B3LYP run on TaScO4 (space group Cmmm), +1% axial strain in the [010] direction finished: computed E_gap = 4.10 eV
DFT (PBEsol) run on SnZnSe2 (space group I-42d) finished: computed E_gap = 0.53 eV
B3PW91 run on GaIn6N7 (space group R3), +2.4% axial strain in the [1-100] direction finished: computed E_gap = 0.93 eV
r2SCAN meta-GGA run on BiF3 (space group Fm-3m) finished: computed E_gap = 4.79 eV
OFR2 run on Sn3Cu5Ni4 (space group P3m1), +1% (11-20) biaxial strain finished: computed E_gap = 0.00 eV
r2SCAN meta-GGA run on Al2CoIr2ReTi2 (space group P-4m2) finished: computed E_gap = 0.00 eV
DFT (PBEsol) run on Cr4SiC2P (space group P-6m2), lattice fixed to that of Nb4SiC2P finished: computed E_gap = 0.00 eV
rev-vdW-DF2 run on Bi6S4Se2Te3 (space group Cm) finished: computed E_gap = 0.36 eV
HSEsol+SOC run on Lu2GaSi2 (space group Immm) finished: computed E_gap = 0.00 eV
HSE06 hybrid DFT run on C6Cl4O6Ru2 (space group C2/m), under 2 GPa pressure finished: computed E_gap = 3.96 eV
HSE06 hybrid DFT run on SrSbAsO6 (space group P312), +3% shear strain between [1-100] and [0001] finished: computed E_gap = 5.02 eV
r2SCAN meta-GGA run on BiZnEu (space group P6_3/mmc) finished: computed E_gap = 0.00 eV
r²SCAN+rVV10 run on Mo2ReSe4Te2 (space group P3m1) finished: computed E_gap = 0.00 eV
HSE06 hybrid DFT run on K2AcBiS4 (space group P2/m) finished: computed E_gap = 2.69 eV
HSE06 hybrid DFT run on TaK2SBr5 (space group I4mm) finished: computed E_gap = 2.78 eV
DFT (PBEsol) run on Hf2Cr2C3 (space group R3m), +2% (10-10) biaxial strain finished: computed E_gap = 0.00 eV
r²SCAN+D3(BJ) run on TiPt3TeSe7 (space group Cm), +0.8% (001) biaxial strain finished: computed E_gap = 0.00 eV
DFT-LDA run on WNbGe2Si2 (space group C2/m), +1.6% (001) biaxial strain finished: computed E_gap = 0.00 eV
HSE06 hybrid DFT run on FeBa2F6 (space group I4/mmm), opposite spins on successive (001) layers finished: computed E_gap = 3.83 eV
HSE06+D3(BJ) run on AlSe (space group P6_3mc), lattice fixed to that of GaSe finished: computed E_gap = 1.68 eV
r2SCAN meta-GGA run on PtCdLa2O6 (space group R-3), -1.2% axial strain in the [1-100] direction finished: computed E_gap = 2.15 eV
PBEsol+DMFT run on Fe2Pd3Ni3 (space group Pm) finished: computed E_gap = 0.00 eV
PBEsol+D3(BJ) run on Lu2S3 (space group Pnma) finished: computed E_gap = 0.47 eV [lab value: Lu2S3 (R-3c): band gap 3.44 eV (295 K, optical absorption edge)]
LAK run on Ag2O3 (space group Fdd2), (100) biaxial strain, ε∥ = +2%, ε⊥ = 0 finished: computed E_gap = 0.72 eV